monoclinic HgMg3O2F4 (space group C2/m) by r2SCAN meta-GGA -> density 4.36 g/cc, E_hull (compound itself excluded from the hull) 28 meV atom⁻¹, cohesive energy (E_coh) 4.43 eV/atom
trigonal BiMgLi7 (space group P3m1) by r²SCAN+rVV10 -> density 2.69 g/cc, E_hull (compound itself excluded from the hull) 15 meV atom⁻¹, cohesive energy (E_coh) 2.02 eV/atom, D(EF) 0.17 per eV per atom
Cs15LiPd8I16Cl32 (space group Cm), (101) surface by r2SCAN meta-GGA -> surface energy per unit area 0.1 J m⁻²
tetragonal Mo2Ta5C5 (space group I4/mmm) by r2SCAN meta-GGA -> E_f -0.6 eV/atom
monoclinic lead zinc niobate (space group Cm) by r2SCAN meta-GGA -> mean atomic volume 14 Å³ per atom
tetragonal CaGeN2(110) (space group I-42d) by r2SCAN meta-GGA -> surface energy per unit area 1.5 J m⁻²
rhombohedral Ga2Ir5Sr2 (space group R-3m) by r2SCAN meta-GGA -> bulk modulus B0 165 GPa
orthorhombic zinc silicon phosphide (space group Pna21) by r2SCAN meta-GGA -> bulk modulus B0 93 GPa; vs experiment: ZnSiP2 (I-42d): bulk modulus = 97.5 GPa (powder)
ZrCoGa2Al3 (space group Cmmm), (111) surface, no spin by r2SCAN meta-GGA -> electron work function 4.6 eV
Fe2PtGa (space group F-43m) by r2SCAN meta-GGA -> density 11.79 g/cc, E_hull (compound itself excluded from the hull) 48 meV atom⁻¹, cohesive energy (E_coh) 4.78 eV/atom, D(EF) 0.46 per eV per atom
perovskite lanthanum lutetium oxide by r2SCAN meta-GGA -> total magnetic moment per atom 0.0 Bohr magnetons per atom
rhombohedral Au3BiO6 (space group R3m) by r2SCAN meta-GGA -> bulk modulus B0 35 GPa
tetragonal CdHg2MgS4 (space group I-42m) by r²SCAN+rVV10 -> hydrogenic donor ionization energy ED 12.3 meV, aB* of a hydrogen-like donor 44.5 Å, static dielectric constant for point-charge screening 13.2
monoclinic SnCs4GeSi2 (space group C2/c) by r²SCAN+rVV10 -> density 4.15 g/cc, E_hull (compound itself excluded from the hull) 31 meV atom⁻¹, cohesive energy (E_coh) 2.80 eV/atom
cubic Sn4Co3Sc9 (space group Pm-3m) by r2SCAN meta-GGA -> E_f -0.4 eV/atom
CrMoO4 (space group P-421m) by r²SCAN+U -> density 5.53 g/cc, E_hull (compound itself excluded from the hull) -14 meV atom⁻¹